Calculated properties

MACE-MPA-0+D3(BJ) (machine-learned potential) run on MoS7SeW3 [#156], -0.5% uniaxial deformation along [1-100] finished: E_strain = 0.344 meV atom⁻¹, uniaxial stress σ (positive in tension) = -1.222 GPa
PET-MAD-S 1.6 (machine-learned potential) run on Mg6S2Se3Te [#156] finished: heat of formation = -1.45 eV per atom
PET-OMat-S (machine-learned potential) run on MnP-type chromium(III) phosphide [#62], biaxially strained by -3% in the (100) plane finished: atomic volume = 11.7 Å^3/atom [observed: unstrained CrP (Pnma): volume 12.47 Å³/atom (diffraction)]
PET-MAD-S 1.6 (machine-learned potential) run on SrPd2AsGe [I4mm] finished: B0 = 81 GPa
PET-OMat-S (machine-learned potential) run on GeSi [#8], +1.5% uniaxial deformation along [100] finished: E_strain = 1.977 meV atom⁻¹, uniaxial stress σ (positive in tension) = 1.920 GPa
PBEsol run on SeSn4Te3 [#123] finished: atomic volume = 29.8 Å^3/atom
MACE-MPA-0 (machine-learned potential) run on AlGaP2 [#160] finished: atomic volume = 20.8 Å^3/atom
SevenNet-l3i5+D3(BJ) (machine-learned potential) run on H2Li2OS [#6] (remark: without LO-TO splitting) finished: highest phonon wavenumber at q = 0 (without LO–TO splitting) = 3710 cm⁻¹